{"formula": "barium manganite", "sg": "P6₃mc", "case": "+1.5% (0001) biaxial strain, out-of-plane dimension fixed", "xc": "MACE-MPA-0 (machine-learned potential)", "energy difference ΔE with respect to the unstrained lattice [meV per atom]": 3.649, "mean in-plane normal stress in the tension-positive convention [GPa]": 2.552}
{"formula": "Mg₂Mn₃AlSe₈", "sg": "R3̄m", "xc": "DFT (PBEsol)", "calculated E_gap [eV]": 0.00}
{"formula": "In₂NAs", "sg": "P3m1", "xc": "CHGNet 0.3.0 (machine-learned potential)", "remark": "doubtful: it relaxed to a cell whose proportions differ from the given one's by over 8%", "V/N [Å³/atom]": 21.7}
{"formula": "PdSn₄", "sg": "Ccce", "case": "(100) plane strained biaxially by -0.75%", "xc": "DFT (PBE)", "energy difference ΔE with respect to the unstrained lattice [meV per atom]": 0.921, "mean in-plane normal stress in the tension-positive convention [GPa]": -0.727}
{"formula": "Ga₂SeS", "sg": "P6̄m2", "xc": "HSEsol", "calculated E_gap [eV]": 1.90}
{"formula": "SiAsI", "sg": "P3m1", "xc": "DFT (r2SCAN)", "calculated E_gap [eV]": 0.00}
{"formula": "CuBiTe2", "sg": "R3m", "xc": "SCAN", "density of states within about 0.2 eV of the Fermi energy [states/eV per atom]": 0.265}
{"formula": "Ni₂MnGa", "sg": "I4/mmm", "case": "-3% [100] uniaxial strain", "xc": "DFT (PBEsol)", "c-axis lattice parameter [angstrom]": 6.800, "ρ [g/cm³]": 8.722, "mean nearest-neighbour distance [angstrom]": 2.481, "minimum first-shell distance around Ni [angstrom]": 2.479, "distance from Ni to its farthest first-shell neighbor [angstrom]": 2.604, "average lateral strain [%]": 1.214, "observed": "unstrained Ni2MnGa (L21, Fm-3m): density 8.13 g/cm³ (293 K, X-ray density from cell 5.827 A, X-ray diffraction); unstrained Ni2MnGa (non-modulated tetragonal martensite, I4/mmm): a = 3.852, c = 6.58 Å"}
{"formula": "L21 MnNi₂In", "case": "keeping the MnCu₂In lattice", "xc": "DFT (PBE)", "elastic stiffness constant C12 [GPa]": 88.24, "elastic stiffness constant C44 [GPa]": 57.53, "highest spin magnetic moment among all atomic sites [μB]": 3.707, "Poisson's ratio from the Hill-averaged bulk and shear moduli": 0.376, "observed": "unstrained MnNi2In (Fm-3m): ordered moment 3.7 μB (for Mn, 15 K, XMCD)"}
{"formula": "α-europium(II) metaborate", "xc": "PBE+U", "E_f [eV per atom]": -3.09}
{"formula": "PbSi₂", "sg": "I4/mmm", "case": "keeping the SnSi₂ lattice", "xc": "DFT (LDA)", "density of states within about 0.2 eV of the Fermi energy [states/eV per atom]": 0.436}
{"formula": "HfZrCl₈", "sg": "P2", "xc": "PBE+D3(BJ)", "remark": "doubtful", "hole effective mass (harmonic mean over directions) [m0]": 2.102}